Simulation summary

| Formula | Space group | System | Functional | Remark | Volume [Å³/atom] | experiment |
|---|---|---|---|---|---|---|
| Ba4Bi3 | I-43d | +0.75% biaxial strain in the (111) plane | CHGNet 0.3.0 (machine-learned potential) | - | 45.3 | unstrained Ba4Bi3 (I-43d): volume 41.94 Å³/atom (diffraction) |
| I$_{2}$Sr | Fm$\bar{3}$m | biaxial ε$_{∥}$ = -1.5%, (001) plane | PBE | - | 42.4 | unstrained I2Sr (Pbca): volume 41.45 Å³/atom (diffraction) |
| Nb | Im-3m | - | PBEsol | doubtful | 17.4 | volume 18.56 Å³/atom (diffraction) |
| B1 BaTe | - | [001] axis strained uniaxially by +1.2% | PET-OMat-S (machine-learned potential) | - | 45.0 | unstrained BaTe (Fm-3m): volume 42.62 Å³/atom (diffraction) |
| rhombohedral S$_{2}$W | - | - | PBE+D3(BJ) | - | 17.4 | volume 17.74 Å³/atom (diffraction) |
| CPb$_{7}$ | Amm2 | - | PBE+SOC | - | 34.7 | - |
| Fe | Fm$\bar{3}$m | - | LDA | doubtful | 9.7 | volume 11.58 Å³/atom (diffraction) |
| Mo$_{6}$S$_{8}$Sb | R$\bar{3}$ | - | LDA | - | 17.5 | - |